Simulation summary

When LaNiO2 (space group P4/mmm) is calculated with LDA+U, the net spin moment is 0.2 Bohr magnetons per atom.
We ran PBEsol on Al4 Ru5 Ta1 (space group P4/mmm) (remark: without LO-TO splitting) and found that its highest-frequency Γ mode without LO–TO splitting is 361 cm⁻¹.
We ran mBEEF on Hf1 Li2 Na2 O4 (space group C2/m) and found that its computed Eg^dir is 4.013 eV.
We ran HSE06 on Se1 Ti3 (space group Cmcm) and found that its electronic density of states near the Fermi level (within about 0.2 eV) is 0.376 states/eV per atom.
We ran LDA on Na2MnSnS4 (space group I-4) (+3% biaxial strain in the (001) plane) and found that its maximum spin magnetic moment on a single atom is 4.067 Bohr magnetons.
When fluorite-type LaH2 (space group Fm-3m) (+1% equibiaxial strain in (110)) is calculated with HISS, the mean atomic volume is 15 A^3/atom. Experiment gives unstrained LaH2 (Fm-3m) a volume of 15.00 Å³/atom (diffraction).
When C2 N2 Ta1 Zr3 (space group P-6m2) is calculated with r²SCAN, the theoretical density is 8.750 g/cm³, the mean nearest-neighbour distance is 2.274 Å, the lattice parameter a is 3.187 Å, the c is 10.93 Å and the mean distance between the zirconium site and the 6 closest atoms is 2.306 Å.
When Ga1 La3 O1 (space group Pm-3m) is calculated with LDA, the bulk modulus is 81 GPa.
When CaLaIrCu (space group Amm2) is calculated with PBEsol, the lowest zone-center optical phonon frequency (negative if imaginary) is 87.72 cm⁻¹, the electron-phonon coupling strength λ is 0.277 and the electron MFP at 300 K is 7.622 nm.
We ran SevenNet-0 (machine-learned potential) on ordered Hg0.25Cd0.75S0.25Se0.75 (space group Cm) and found that its Hill-averaged shear modulus GH is 12.99 GPa, its E_VRH is 35.56 GPa, its maximum zone-centre phonon frequency ω_max of the modelled cell is 241.0 cm⁻¹, its Poisson's ratio (Voigt–Reuss–Hill average) is 0.369, its longitudinal wave velocity of the polycrystalline aggregate is 3.305 km s⁻¹ and its polycrystalline transverse sound velocity is 1.506 km s⁻¹.
When ordered GaP0.5As0.25Sb0.25 (space group P3m1) is calculated with GFN1-xTB (tight binding), the mean atomic volume is 24 A^3/atom.
We ran r²SCAN+D3(BJ)-ATM on Al1 Ba2 O6 Ta1 (space group Fm-3m) (remark: without LO-TO splitting) and found that its highest-frequency Γ mode without LO–TO splitting is 789 cm⁻¹.
We ran GW (G0W0 from PBE) on Br3 Cs1 (space group P-1) and found that its computed Eg^dir is 4.223 eV.
We ran PBEsol on C7 Si4 Ti3 (space group R3m) (-2% equibiaxial strain in (10-10)) and found that its strain energy is 12.22 meV/atom and its mean in-plane stress σ∥ (positive = tensile) is -8.777 GPa.
We ran vdW-DF3-opt1 on Cu4 Si2 Ti3 (space group P-62m) and found that its E_f is -0.4 eV atom⁻¹.
When NaLiPdF6 (space group P312) is calculated with mBEEF (remark: doubtful), the me* is 4.14 mₑ.
We ran PBEsol on ordered Mg0.5Hg0.5O (space group R-3m) (under uniaxial strain of +2% in the [1-100] direction) and found that its strain energy is 1.807 meV/atom and its uniaxial tensile stress (negative in compression) is 2.394 GPa.
When CuNi2Al3 (space group P4/mmm) is calculated with r²SCAN+rVV10, the electronic density of states near the Fermi level (within about 0.2 eV) is 0.309 states/eV per atom.
When Cs2 F6 Rb1 Rh1 (space group R-3) (under +1.5% shear between [11-20] and [0001]) is calculated with HSE06, the computed Eg^dir is 4.724 eV.
We ran PBEsol on ordered HgS0.25Se0.5Te0.25 (space group P3m1) and found that its E_f is -0.2 eV atom⁻¹.
We ran PBEsol on Y3NbN4 (space group Cmmm) and found that its E_f is -1.7 eV atom⁻¹.
When Al3 La2 Pt1 (space group R-3m) (0.5 GPa) is calculated with PBEsol, the mean atomic volume is 20 A^3/atom.
When Cu1 Ge1 Ta1 (space group I4/mmm) is calculated with r²SCAN, the electronic density of states near the Fermi level (within about 0.2 eV) is 0.241 states/eV per atom, the (ρλ)_avg over directions is 25.85 10⁻¹⁶ Ω m² and the ρλ figure of merit for basal-plane transport is 23.09 10⁻¹⁶ Ω m².
When N4 Ru3 W1 (space group Cmm2) is calculated with HSE06, the E_f is 0.4 eV atom⁻¹.
When CaLiZrIn (space group F-43m) is calculated with optB88-vdW, the computed bandgap energy is 0.0 eV.
When Hg2 Pb1 S4 Zn1 (space group I-42m) is calculated with TASK, the directionally averaged hole effective mass (harmonic mean) is 0.764 mₑ.
We ran HSE06 on ordered Cs0.5Rb0.5Li2Bi (space group Pmm2) and found that its E_f is -0.6 eV atom⁻¹.
When ordered BaMg0.5Cd0.5ZnSe3 (space group C2/m) (-0.8% equibiaxial strain in (010)) is calculated with r²SCAN, the lowest zone-center optical phonon frequency (negative if imaginary) is 41.55 cm⁻¹, the relative permittivity εr (electronic contribution, averaged over directions) is 6.073 and the directionally averaged long-wavelength refractive index is 2.464.
We ran HSE12s on Ni2AuIn (space group P4/mmm) and found that its lowest zone-center optical phonon frequency (negative if imaginary) is 101.1 cm⁻¹.
We ran PET-OMat-S (machine-learned potential) on Ir1 Rh5 W2 (space group Amm2) and found that its Hill-averaged shear modulus GH is 151.9 GPa, its E_VRH is 390.4 GPa, its maximum zone-centre phonon frequency ω_max of the modelled cell is 254.6 cm⁻¹, its formation energy referenced to the P63/mmc phases of WIr3 and WRh3 is -7.533 meV/atom, its Poisson's ratio (Voigt–Reuss–Hill average) is 0.285 and its longitudinal wave velocity of the polycrystalline aggregate is 5.710 km s⁻¹.
We ran r²SCAN on Pt3 S2 Se6 (space group P1) and found that its computed bandgap energy is 0.0 eV.
We ran rigid-ion Morse (force field) on LiAlSn2O6 (space group R3) and found that its mean atomic volume is 11 A^3/atom.